{"formula": "In4AsSb3", "sg": "P3m1", "xc": "SCAN", "calculated band gap [eV]": 0.00}
{"formula": "β-cesium chloride", "xc": "DFT-LDA", "static dielectric constant": 5.5, "expt.": "CsCl (Pm-3m): static permittivity 7.2"}
{"formula": "CsKBrI", "sg": "P4mm", "case": "-1% biaxial strain in the (100) plane", "xc": "HSE06@PBE", "calculated Eg (direct) [eV]": 5.021}
{"formula": "gallium aluminum oxide Ga₃AlO₆", "sg": "Cm", "case": "+1.5% uniaxial strain along [001]", "xc": "DFT (PBEsol)", "hole conductivity effective mass (directional harmonic mean) [m₀]": 3.422}
{"formula": "titanium molybdenum rhenium sulfide TiMo₂ReS₈", "sg": "P3m1", "xc": "PBE+D3(BJ)", "magnetization M [μB/atom]": 0.05}
{"formula": "Hg-Bi compound HgBi₃", "sg": "Pm-3m", "xc": "MACE-MPA-0 (machine-learned potential)", "lowest zone-centre optic mode frequency (negative when imaginary) [cm⁻¹]": -31.78}
{"formula": "hafnium zirconium silicide HfZrSi₂", "sg": "P2₁/c", "case": "-1.5% uniaxial strain along [001]", "xc": "DFT (PBEsol)", "longest Hf bond length in the first coordination shell [Å]": 2.886, "avg. transverse strain εT [%]": 0.425}
{"formula": "lead hafnium tin oxide Pb₂HfSnO₆", "sg": "I4/m", "xc": "DFT (PBEsol)", "enthalpy of formation [eV atom⁻¹]": -2.09}
{"formula": "KAuF4", "sg": "I4/mcm", "xc": "DFT (PBE)", "calculated band gap [eV]": 2.35}
{"formula": "BaCoSO", "sg": "Cmcm", "case": "+2.25% uniaxial strain along [010]", "xc": "DFT (PBEsol)", "longest S bond length in the first coordination shell [Å]": 2.264, "avg. transverse strain εT [%]": -0.749}
{"formula": "Ge₃SSeTe", "sg": "P3m1", "xc": "GLLB-SC", "electron effective mass m* [m₀]": 0.19}
{"formula": "MnFePtPd", "sg": "Pmmm", "xc": "DFT (PBEsol)", "remark": "not the ground state", "magnetization M [μB/atom]": 1.87}
{"formula": "SnO2", "sg": "P3221", "xc": "r2SCAN meta-GGA", "enthalpy of formation [eV atom⁻¹]": -1.45, "expt.": "SnO2 (cassiterite, P42/mnm): formation enthalpy -581 kJ/mol (298 K)"}
{"formula": "iron palladium", "sg": "R-3m", "xc": "r2SCAN meta-GGA", "magnetization M [μB/atom]": 1.68, "expt.": "FePd (alloy, Fm-3m): saturation moment per atom 1.685 μB (magnetic induction)"}
{"formula": "GdPd9Ga2", "sg": "I41/amd", "xc": "PBE+U", "calculated band gap on the k-point mesh, which may exceed the true gap (0 if below 0.1 eV) [eV]": 0.00}
{"formula": "Ge₂SSe", "sg": "Cc", "xc": "PET-OMat-S (machine-learned potential)", "remark": "doubtful: it includes the strain energy of another functional's geometry", "energy difference ΔE with respect to the Pmn21 ordered configuration [meV per atom]": -2.063}
{"formula": "AlIn₄GaTe₃Se₃", "case": "freestanding sheet, +1.5% biaxial strain in its plane", "xc": "r2SCAN meta-GGA", "remark": "doubtful", "electron affinity χ [eV]": 4.00}
{"formula": "ZrW3TiC5", "sg": "R3m", "case": "at 12 GPa", "xc": "rSCAN", "DOS within ~0.2 eV of EF [states/eV per atom]": 0.405}
{"formula": "cubic perovskite yttrium orthoaluminate", "xc": "DFT (PBEsol)", "electron effective mass m* [m₀]": 0.46}
{"formula": "trirutile zinc tantalate", "case": "-0.8% uniaxial strain along [110]", "xc": "PET-OMat-S (machine-learned potential)", "mean atomic volume [Å³/atom]": 11.8, "expt.": "unstrained ZnTa2O6 (Pbcn): volume 11.32 Å³/atom (diffraction)"}
{"formula": "Pb₅GeSi₂", "sg": "Cm", "xc": "DFT (PBE)", "mean atomic volume [Å³/atom]": 34.6}
{"formula": "lithium manganese fluoride Li₂MnF₅", "sg": "C2/c", "case": "+2% uniaxial strain along [010]", "xc": "TPSS", "remark": "not the ground state", "maximum site-projected spin moment [μB]": 3.193}
{"formula": "HfPt2SSe5", "case": "sheet, +2% uniaxial strain along a shortest lattice vector, other dimensions held", "xc": "DFT (PBE)", "average nearest-neighbour interatomic distance [Å]": 2.527, "thickness between the outermost atoms [Å]": 3.155, "distance from hafnium to the closest atom in its first coordination shell [Å]": 2.534, "longest Hf bond length in the first coordination shell [Å]": 2.758}
{"formula": "magnesium cadmium zinc oxide MgCd₂ZnO₄", "sg": "Pm", "xc": "RPBE", "remark": "without LO-TO splitting", "highest-frequency Γ mode without LO–TO splitting [cm⁻¹]": 503}